{"compound": "orthorhombic strontium bismuth oxide Sr2Bi2O5", "space_group": "Pnma", "method": "BEEF-vdW", "lattice parameter a [Å]": 14.777, "cell parameter along the b axis [Å]": 6.275, "c-axis length [Å]": 7.787, "measured": "a = 14.293, b = 6.172, c = 7.651 Å (XRD, on the paper's own axes)"}
{"compound": "KF", "space_group": "Fm-3m", "method": "revTPSS", "volume [Å^3/atom]": 19.6, "measured": "volume 19.11 Å³/atom (diffraction)"}
{"compound": "orthorhombic rubidium antimonide RbSb", "space_group": "P212121", "method": "revPBE", "volume [Å^3/atom]": 47.8, "measured": "volume 42.17 Å³/atom (diffraction)"}
{"compound": "GdPt2", "space_group": "Fd-3m", "method": "vdW-DF3-opt2", "volume [Å^3/atom]": 18.8, "measured": "volume 18.54 Å³/atom (diffraction)"}
{"compound": "tetragonal CdSiP2", "space_group": "I-42d", "method": "r2SCAN", "formation energy per atom [eV per atom]": -0.29, "measured": "formation enthalpy -108.8 kJ/mol"}
{"compound": "orthorhombic Cu3YBa2O7", "method": "RPBE", "remark": "without LO-TO splitting", "top zone-centre optical mode [cm^-1]": 535}
{"compound": "LiGdF4", "space_group": "I41/a", "method": "PBE0", "lattice parameter a [Å]": 5.229, "c-axis length [Å]": 10.995}
{"compound": "sulvanite VCu3S4", "space_group": "P-43m", "method": "PBEsol", "remark": "the highest polar mode's", "TO phonon frequency at Γ [cm^-1]": 451}
{"compound": "erlichmanite (OsS2)", "method": "LDA", "volume [Å^3/atom]": 14.4, "measured": "volume 14.79 Å³/atom (diffraction)"}
{"compound": "stannite-type SnCoCu2S4", "method": "OFR2", "remark": "without LO-TO splitting", "top zone-centre optical mode [cm^-1]": 338}
{"compound": "Co2B", "space_group": "I4/mcm", "method": "r2SCANh", "volume [Å^3/atom]": 8.6, "measured": "volume 8.85 Å³/atom (diffraction)"}
{"compound": "tetragonal lanthanum gold germanide LaAu2Ge2", "space_group": "I4/mmm", "method": "rVV10", "longitudinal wave velocity vl [km s⁻¹]": 3.27, "shear wave velocity [km s⁻¹]": 1.52, "Debye temperature [K]": 180}
{"compound": "rock-salt EuTe", "method": "BLYP", "incompressibility [GPa]": 29, "measured": "bulk modulus 35.7 GPa (77.6 K)"}
{"compound": "monoclinic CdBiO2Cl", "space_group": "P21/m", "method": "B3LYP", "remark": "it relaxed far from the starting structure", "formation energy per atom [eV per atom]": -1.28}
{"compound": "orthorhombic CdCu2SiS4", "space_group": "Pmn21", "method": "RPBE", "formation energy per atom [eV per atom]": -0.47}
{"compound": "alpha-Bi2O5Se", "method": "HSE06+D3", "lattice parameter a [Å]": 11.319, "cell parameter along the b axis [Å]": 16.158, "c-axis length [Å]": 5.437, "measured": "a = 11.425, b = 16.244, c = 5.487 Å (293 K, diffraction, on the paper's own axes)"}
{"compound": "TmPO4", "space_group": "I41/amd", "method": "r2SCAN+D4", "incompressibility [GPa]": 169, "measured": "bulk modulus 144 GPa (zircon, 300 K, high-pressure XRD)"}
{"compound": "Ca3Cr2Si3O12", "space_group": "Ia-3d", "method": "r2SCAN+D4", "elastic stiffness constant C33 [GPa]": 316, "elastic stiffness constant C44 [GPa]": 87.1, "elastic stiffness constant C66 [GPa]": 87.1, "measured": "C44 84 GPa (uvarovite, garnet, single crystal, 298 K)"}
{"compound": "D022 VPt3", "space_group": "I4/mmm", "method": "PBE+D3", "spin moment per V atom [μ_B]": 0.74, "spin moment per Pt atom [μ_B]": 0.04, "measured": "VPt3 (phase not stated): ordered moment 1 μB (for V, 1.7 K, atomically ordered)"}
{"compound": "orthorhombic cesium yttrium mercury selenide CsYHgSe3", "space_group": "Cmcm", "method": "SCAN", "volume [Å^3/atom]": 31.5, "measured": "volume 30.65 Å³/atom (153 K, diffraction)"}
{"compound": "Ca(OH)2", "space_group": "P-3m1", "method": "r2SCAN", "formation energy per atom [eV per atom]": -2.02, "measured": "formation enthalpy -986.09 kJ/mol (single crystal, 298.15 K, solution calorimetry)"}
{"compound": "Al2ZnO4 spinel", "method": "PBE", "remark": "the highest of several", "ωLO(q → 0) [cm^-1]": 787}
{"compound": "B2 AlFe", "method": "RPBE", "remark": "in its own antiferromagnetic order", "total magnetic moment per atom [μ_B/atom]": 0.00}
{"compound": "orthorhombic BiSeI", "space_group": "Pnma", "method": "r2SCAN+D3", "calculated band-gap energy [eV]": 1.85, "measured": "band gap 1.31 eV (single crystal, optical measurement)"}